First-principles data

BLYP run on KTP-type TlTiO(PO4) finished: a = 13.266 Å, unit-cell parameter b = 6.642 Å, cell parameter along the c axis = 10.786 Å; vs observed: a = 12.906, b = 6.468, c = 10.519 Å (293 K, diffraction, on the paper's own axes)
r2SCAN+D3 run on nickelphosphide (Ni3P) finished: E_form = -0.47 eV atom⁻¹; vs observed: formation enthalpy = -47.83 kcal/mol (298 K)
DFT-HSE06 run on gaspéite (NiCO3) finished: theoretical smallest valence-to-conduction band separation at the same k-point = 5.41 eV
PBE0 run on PtSe2 in P-3m1 (remark: it relaxed far from the starting structure) finished: highest phonon frequency as q → 0 including the nonanalytic term = 244 cm^-1
rev-vdW-DF2 run on enargite-type Cu3PS4 finished: V/N = 17.4 Å^3/atom; vs observed: volume = 17.52 Å³/atom (diffraction)
PBE+D3 run on hcp Os finished: single-crystal elastic constant C33 = 872 GPa, single-crystal elastic constant C44 = 271 GPa, single-crystal elastic constant C66 = 272 GPa; vs observed: C33 = 819.9 GPa (single crystal, 300 K), C44 = 259.2 GPa (single crystal, 300 K), C66 = 268 GPa (single crystal)
vdW-DF3-opt2 run on karrooite (MgTi2O5) in Cmcm finished: E_form = -3.21 eV atom⁻¹; vs observed: formation enthalpy = -2509.3 kJ/mol (298 K, solution calorimetry)
MS2 run on chalcopyrite CuInTe2 finished: isotropic modulus of rigidity = 21.3 GPa, polycrystalline Young's modulus E = 56.1 GPa, polycrystalline Poisson's ratio ν = 0.315, single-crystal elastic constant C11 = 68.8 GPa, single-crystal elastic constant C12 = 42.1 GPa, single-crystal elastic constant C13 = 41.7 GPa; vs observed: Young's modulus = 64 GPa (chalcopyrite, ultrasound), Poisson's ratio = 0.313